| formula | space group | system | theory | remark | ω_max(Γ) [cm⁻¹] | experiment |
|---|---|---|---|---|---|---|
| Cs4F12MnNi3 | R-3m | - | PET-OMat-S (machine-learned potential) | without LO-TO splitting | 439 | - |
| hcp Ru | P63/mmc | external pressure of 2 GPa | PBEsol | without LO-TO splitting | 271 | - |
| chalcopyrite MgN2Si | - | -3.6% isotropic strain within the (001) plane | r2SCAN | without LO-TO splitting | 902 | unstrained MgN2Si (wurtzite-derived orthorhombic, Pna21): highest zone-centre phonon = 1026 cm⁻¹ (powder, Raman) |
| GeInZn | F-43m | - | PET-OMAD-S (machine-learned potential) | without LO-TO splitting | 134 | - |
| ordered In0.5Ga0.5Sb | P3m1 | - | PBE | without LO-TO splitting | 196 | - |
| TiW3Si8 | Immm | - | PET-OMat-S (machine-learned potential) | without LO-TO splitting | 404 | - |
| ordered Cd0.5Zn0.5Se0.5Te0.5 | Pmm2 | -1% isotropic strain within the (001) plane | LDA | without LO-TO splitting | 195 | - |
| ordered In0.5Ga0.5S0.5Se0.5 | - | two-dimensional structure | SevenNet-0 (machine-learned potential) | without LO-TO splitting | 267 | - |
| hcp Pb | P63/mmc | - | PBE | without LO-TO splitting | 62 | - |
| ordered MgS0.5Te0.5 | P3m1 | -2.4% isotropic strain within the (11-20) plane | PBE | without LO-TO splitting | 347 | - |
| orthorhombic tridymite (O2Si) | C2221 | - | PBEsol | without LO-TO splitting | 1239 | O2Si (P42/mnm): highest zone-centre phonon = 966.2 cm⁻¹ (Raman) |
| I6PbRb2Sn | P4/mmm | with the lattice vectors of Cs2PbSnI6 | PET-MAD-S 1.6 (machine-learned potential) | without LO-TO splitting | 122 | - |
| B2 AlCo | Pm-3m | - | LDA | without LO-TO splitting | 351 | - |
| Cr2Tl | I4/mmm | -3% biaxial strain in the (001) plane | PBEsol | without LO-TO splitting | 367 | - |
| PbTiO3 | Amm2 | - | PBEsol | without LO-TO splitting | 577 | PbTiO3 (tetragonal perovskite, P4mm): highest zone-centre phonon = 626.8 cm⁻¹ (ceramic, 300 K, unpolarised Raman) |
| ordered Al1.5Ga0.5O3 | Cm | -1.5% isotropic strain within the (010) plane | r2SCAN | without LO-TO splitting | 852 | - |